Crystal  Space group  Case  Functional  Remark  Result  experiment
CH₄  I4̄3m  -  DFT (LDA)  without LO-TO splitting  highest zone-center phonon 3045 cm⁻¹  -
In₃Sb₂Te  P6₃/mmc  -  PET-MAD-S 1.6 (machine-learned potential)  without LO-TO splitting  highest zone-center phonon 120 cm⁻¹  -
PbZn₅S₄Te₂  R3  -  PBEsol+D3(BJ)  -  formation energy -0.58 eV per atom  -
hexagonal close-packed Ta  -  -  DFT-PBEsol  -  volume 18.1 Å³ per atom  Ta (P-421m): volume 18.41 Å³/atom (diffraction)
BAl₂N₂As  P3m1  -  DFT-PBEsol  -  hole mass (harmonic mean over directions) 0.325 m_e; shear modulus (Hill average) 108.3 GPa; Young's modulus (Hill average) 267.3 GPa; elastic constant C11 352.1 GPa; elastic constant C12 94.99 GPa  -
Ba₃Al₂Ge₂  Immm  -  DFT-HSE06  -  density of states within about 0.2 eV of the Fermi level 0.291 states/eV per atom; shear modulus (Hill average) 23.83 GPa; Young's modulus (Hill average) 58.50 GPa; Poisson's ratio (Hill average) 0.228; longitudinal speed of sound in a polycrystal 3.866 km/s; transverse speed of sound in a polycrystal 2.296 km/s  -
Zr₃Ge₄  Cmcm  -1% biaxial strain in the (100) plane  DFT-r2SCAN  -  calculated band gap 0.00 eV  -
CaNiSi₂  Cmcm  -  PBEsol+DMFT  -  largest lasting moment of a d shell in the paramagnet 0.028 μB; largest instantaneous moment of a d shell 0.950 μB; mass enhancement of the quasiparticles 1.068  -